{"compound": "Ti2W", "space_group": "I4/mmm", "method": "PBEsol", "calculated density [g/cc]": 9.658, "mean nearest-neighbour (NN) spacing [angstrom]": 2.688, "a [angstrom]": 3.191, "unit-cell parameter c [angstrom]": 9.440, "average Ti-site bond length (8 nearest neighbors) [angstrom]": 2.787}
{"compound": "CV2", "space_group": "P-3m1", "system": "+2.25% biaxial strain in the (0001) plane", "method": "PBE", "D(E) averaged from about 0.2 eV below to about 0.2 eV above EF [states/eV per atom]": 0.627, "average Fermi velocity [10⁵ m/s]": 2.096, "energy difference ΔE with respect to the unstrained lattice [meV/atom]": 16.92, "average in-plane stress (tensile positive) [GPa]": 10.65}
{"compound": "gamma-InSe", "method": "vdW-DF-cx", "heat of formation [eV atom⁻¹]": -0.5, "lab value": "formation enthalpy = -118 kJ/mol (rhombohedral, 298 K)"}
{"compound": "Ni4Zn3Si3", "space_group": "Pm", "method": "SevenNet-0 (machine-learned potential)", "bulk modulus K [GPa]": 137}
{"compound": "B2 TlCa", "system": "+3.38% shear strain between [001] and [110]", "method": "PET-OMat-S (machine-learned potential)", "remark": "without LO-TO splitting", "maximum zone-center phonon frequency (no LO-TO splitting) [cm-1]": 128}
{"compound": "Ga2YLaS6", "space_group": "R32", "system": "at 15 GPa", "method": "HSE06@PBE", "computed lowest direct bandgap [eV]": 1.592}
{"compound": "AlAgCs2F6", "space_group": "Fm-3m", "method": "PBEsol", "remark": "doubtful", "mh* (harmonic average over directions) [m₀]": 5.963}
{"compound": "ordered Si0.5Ge0.5", "space_group": "P-6m2", "system": "-1% biaxial strain in the (10-10) plane", "method": "PBE", "remark": "without LO-TO splitting", "maximum zone-center phonon frequency (no LO-TO splitting) [cm-1]": 465, "lab value": "Si0.5Ge0.5 (diamond-type random alloy, Fd-3m): highest zone-centre phonon = 490 cm⁻¹ (film, 300 K, Raman scattering)"}
{"compound": "AlGa2In3N6", "space_group": "P3m1", "method": "PBEsol", "lowest q = 0 optical phonon frequency ν_opt (minus sign if imaginary) [cm-1]": 51.25}
{"compound": "TaSiC2", "space_group": "P6_3mc", "method": "AM05", "remark": "doubtful: it includes the strain energy of another functional's geometry", "heat of formation [eV atom⁻¹]": 0.1}
{"compound": "wurtzite InN", "space_group": "P63mc", "system": "-0.75% biaxial strain in the (0001) plane", "method": "PET-OMat-S+D3(BJ) (machine-learned potential)", "atomic volume [Å³ per atom]": 16, "lab value": "unstrained InN (P63mc): volume = 15.39 Å³/atom (diffraction)"}
{"compound": "Al2Ga6Te3Se3S2", "space_group": "Pm", "system": "at 6 GPa", "method": "GLLB-SC", "mh* (harmonic average over directions) [m₀]": 0.307}